Calculated properties

anatase TiO2 (I41/amd), H substituting for O, 1 in 20
functional: r2SCAN
cell parameter a: 3.793 angstrom
unit-cell parameter c: 9.513 angstrom
average bond length at the dopant site (3 nearest neighbors): 2.046 angstrom
relative variation of the volume per atom: 0.077 %

AlCoMn2 (F-43m), Au_Al center, on 1 of 8 sublattice sites
functional: r2SCAN
cell parameter a: 5.904 angstrom
average bond length at the dopant site (8 nearest neighbors): 2.618 angstrom
relative variation of the volume per atom: -0.204 %

MgCdGe2P4 (I-4), Zn substituting for Cd, 1 in 5
functional: r2SCAN
cell parameter a: 5.721 angstrom
unit-cell parameter c: 10.74 angstrom
average bond length at the dopant site (4 nearest neighbors): 2.415 angstrom
relative variation of the volume per atom: -1.136 %

Ni5Ta (Cmmm)
functional: r2SCAN
cell parameter a: 3.594 angstrom
b lattice parameter: 10.61 angstrom
unit-cell parameter c: 3.616 angstrom

NbAlO4 (P2/c), Sn_Al center, on 1 of 8 sublattice sites
functional: r2SCAN
cell parameter a: 4.565 angstrom
b lattice parameter: 5.492 angstrom
unit-cell parameter c: 4.923 angstrom
average bond length at the dopant site (6 nearest neighbors): 2.048 angstrom
relative variation of the volume per atom: 2.514 %

Zr2Ti3VC6 (P4/mmm), Nb substituting for Ti (site 2 of 2), 1 in 12
functional: r2SCAN
cell parameter a: 3.163 angstrom
unit-cell parameter c: 13.26 angstrom
average bond length at the dopant site (6 nearest neighbors): 2.254 angstrom
relative variation of the volume per atom: 0.371 %

Pd2BaS4 (P21/m), Te_S center (next to 1 S), on 1 of 32 sublattice sites
functional: HSE06
cell parameter a: 6.748 angstrom
b lattice parameter: 6.850 angstrom
unit-cell parameter c: 7.260 angstrom
mean dopant–nearest-neighbour distance: 2.453 angstrom
relative variation of the volume per atom: 0.880 %

PdCo6 (R-3m), Ir_Co center (site 1 of 3), Ir doping level: 16.7%
functional: PBEsol
cell parameter a: 2.581 angstrom
unit-cell parameter c: 43.03 angstrom
average bond length at the dopant site (12 nearest neighbors): 2.585 angstrom
relative variation of the volume per atom: 6.036 %

Bi4CuTe7 (P-3m1)
functional: r2SCAN+D3(BJ)
cell parameter a: 4.296 angstrom
unit-cell parameter c: 24.09 angstrom

Hf2ZrS4Se2 (P3m1), Sb substituting for Se (next to 3 Hf), 1 in 8
functional: r2SCAN+D3(BJ)
cell parameter a: 3.674 angstrom
unit-cell parameter c: 18.18 angstrom
average bond length at the dopant site (3 nearest neighbors): 2.935 angstrom
relative variation of the volume per atom: 0.767 %

NbTa2CN2 (P3m1), P_N center (next to 6 Ta), on 1 of 8 sublattice sites
functional: r2SCAN
cell parameter a: 3.018 angstrom
unit-cell parameter c: 8.730 angstrom
average bond length at the dopant site (6 nearest neighbors): 2.370 angstrom
relative variation of the volume per atom: 4.200 %

α-Ga4GeO8
functional: r2SCAN
cell parameter a: 12.22 angstrom
b lattice parameter: 3.003 angstrom
unit-cell parameter c: 9.400 angstrom
β (conventional cell): 125.1 °
measured: a = 12.169, b = 3.005, c = 9.414 Å (diffraction, on the paper's own axes)

AlIn5As4Sb2 (P3m1)
functional: r2SCAN
cell parameter a: 4.362 angstrom
unit-cell parameter c: 21.63 angstrom

CoMoV2 (Fm-3m), Ti_V center, on 1 of 16 sublattice sites
functional: PBEsol
cell parameter a: 5.892 angstrom
average bond length at the dopant site (8 nearest neighbors): 2.572 angstrom
relative variation of the volume per atom: 0.470 %

ZrPdSi (Pnma), Zn substituting for Pd, 1 in 8
functional: r2SCAN
cell parameter a: 6.621 angstrom
b lattice parameter: 3.913 angstrom
unit-cell parameter c: 7.603 angstrom
average bond length at the dopant site (12 nearest neighbors): 2.844 angstrom
relative variation of the volume per atom: 0.015 %

chalcopyrite SnZnP2, In_Zn center, In doping level: 10%
functional: r2SCAN
cell parameter a: 5.690 angstrom
unit-cell parameter c: 11.41 angstrom
average bond length at the dopant site (4 nearest neighbors): 2.548 angstrom
relative variation of the volume per atom: 2.158 %

In4N2PAs (Pmm2), Si substituting for P, 1 in 4
functional: r2SCAN
cell parameter a: 3.889 angstrom
b lattice parameter: 7.701 angstrom
unit-cell parameter c: 5.573 angstrom
average bond length at the dopant site (4 nearest neighbors): 2.529 angstrom
relative variation of the volume per atom: 0.515 %

CuSrF4 (I4/mcm), O_F center, on 1 of 16 sublattice sites
functional: r2SCAN
cell parameter a: 5.623 angstrom
unit-cell parameter c: 10.61 angstrom
mean dopant–nearest-neighbour distance: 1.845 angstrom
relative variation of the volume per atom: -1.128 %

InZnRhZr (F-43m)
functional: r2SCAN
cell parameter a: 6.507 angstrom

Ga3InAs2Sb2 (C2), Al_In center, on 1 of 4 sublattice sites
functional: HSE06
cell parameter a: 13.32 angstrom
b lattice parameter: 5.998 angstrom
unit-cell parameter c: 6.000 angstrom
average bond length at the dopant site (4 nearest neighbors): 2.587 angstrom
relative variation of the volume per atom: -1.223 %

AlFe3 (Fm-3m), Cd_Fe center (next to 8 Fe), on 1 of 24 sublattice sites
functional: PBEsol
cell parameter a: 5.703 angstrom
average bond length at the dopant site (8 nearest neighbors): 2.527 angstrom
relative variation of the volume per atom: 2.362 %

Pd3Co5 (R3m), Cu_Co center (site 3 of 5), Cu doping level: 20%
functional: PBEsol
cell parameter a: 2.610 angstrom
unit-cell parameter c: 50.22 angstrom
average bond length at the dopant site (12 nearest neighbors): 2.562 angstrom
relative variation of the volume per atom: 1.139 %

W2FeLiO8 (C2/c), Sn_Fe center, on 1 of 4 sublattice sites
functional: r2SCAN
remark: not the ground state
cell parameter a: 9.359 angstrom
b lattice parameter: 11.47 angstrom
unit-cell parameter c: 4.915 angstrom
average bond length at the dopant site (6 nearest neighbors): 2.055 angstrom
relative variation of the volume per atom: 1.376 %

AlAg2BSe4 (I-4), Br_Se center, on 1 of 16 sublattice sites
functional: r2SCAN
cell parameter a: 5.891 angstrom
unit-cell parameter c: 10.15 angstrom
mean dopant–nearest-neighbour distance: 2.347 angstrom
relative variation of the volume per atom: 0.632 %

MnYb2S4 (I41/amd), O_S center, on 1 of 16 sublattice sites
functional: PBEsol
cell parameter a: 7.543 angstrom
unit-cell parameter c: 10.67 angstrom
mean dopant–nearest-neighbour distance: 2.235 angstrom
relative variation of the volume per atom: -3.119 %

cubic TiF3, Cl_F center, on 1 of 24 sublattice sites
functional: r2SCAN
cell parameter a: 3.882 angstrom
average bond length at the dopant site (2 nearest neighbors): 2.373 angstrom
relative variation of the volume per atom: -2.301 %

chalcopyrite AgGaSe2 (I-42d), Cu substituting for Ga, 1 in 8
functional: r2SCAN
cell parameter a: 5.959 angstrom
unit-cell parameter c: 11.10 angstrom
average bond length at the dopant site (4 nearest neighbors): 2.380 angstrom
relative variation of the volume per atom: -0.997 %

GaInBa2O5 (Ima2), Cd_Ga center, on 1 of 4 sublattice sites
functional: PBEsol
cell parameter a: 15.82 angstrom
b lattice parameter: 6.123 angstrom
unit-cell parameter c: 5.918 angstrom
average bond length at the dopant site (4 nearest neighbors): 2.120 angstrom
relative variation of the volume per atom: 2.666 %

GaRuSr2 (R3m)
functional: r2SCAN
cell parameter a: 4.276 angstrom
unit-cell parameter c: 25.03 angstrom

NiVGe (Pnma)
functional: r2SCAN
cell parameter a: 6.115 angstrom
b lattice parameter: 3.541 angstrom
unit-cell parameter c: 7.095 angstrom
volumetric mass density: 7.879 g cm⁻³
avg. NN distance r_NN: 2.382 angstrom
min. internuclear distance: 2.296 angstrom

chalcopyrite AlAgTe2, Cd_Ag center, on 1 of 8 sublattice sites
functional: r2SCAN
cell parameter a: 6.424 angstrom
unit-cell parameter c: 12.11 angstrom
average bond length at the dopant site (4 nearest neighbors): 2.880 angstrom
relative variation of the volume per atom: 1.654 %

Co2FeScSb2 (Pmn21)
functional: PBEsol
cell parameter a: 4.174 angstrom
b lattice parameter: 8.192 angstrom
unit-cell parameter c: 5.876 angstrom
volumetric mass density: 7.639 g cm⁻³
avg. NN distance r_NN: 2.446 angstrom
min. internuclear distance: 2.364 angstrom